Calculated properties

1. BaMnO3 in Pnma: hybrid DFT (HSE06) theoretical smallest valence-to-conduction band separation at the same k-point 4.13 eV, volumetric mass density 5.78 g/cm^3, decomposition energy ΔEd (compound minus competing phases) -27 meV atom⁻¹ [experiment: BaMnO3 (β, hexagonal, P63/mmc): density = 6.11 g/cm³ (X-ray density)]
2. La₂Si₇C₅N₄F₂ in #36: hybrid DFT (HSE06) theoretical smallest valence-to-conduction band separation at the same k-point 2.90 eV
3. Sc₂Ga₂O₅ in #194: hybrid DFT (HSE06) theoretical smallest valence-to-conduction band separation at the same k-point 2.37 eV, volumetric mass density 4.72 g/cm^3, decomposition energy ΔEd (compound minus competing phases) 215 meV atom⁻¹
4. LiCrV₂S₄ in #156: hybrid DFT (HSE06) theoretical smallest valence-to-conduction band separation at the same k-point 0.27 eV
5. SrCaB₁₂O₈N₈ in #7: hybrid DFT (HSE06) theoretical smallest valence-to-conduction band separation at the same k-point 5.93 eV
6. YBiO₃ in #62: HSE06+D3 theoretical smallest valence-to-conduction band separation at the same k-point 3.77 eV, volumetric mass density 8.40 g/cm^3, decomposition energy ΔEd (compound minus competing phases) 90 meV atom⁻¹ [experiment: YBiO3 (defective fluorite-type cubic, Fm-3m): smallest direct gap = 3.6 eV (film, spectroscopic ellipsometry and optical transmission)]
7. Ba₂AuP in #225: hybrid DFT (HSE06) theoretical smallest valence-to-conduction band separation at the same k-point 1.31 eV, volumetric mass density 6.81 g/cm^3, decomposition energy ΔEd (compound minus competing phases) 55 meV atom⁻¹
8. LaBiOSe₂ in #129: hybrid DFT (HSE06) theoretical smallest valence-to-conduction band separation at the same k-point 1.02 eV, theoretical band-gap energy (incl. SOC) 0.43 eV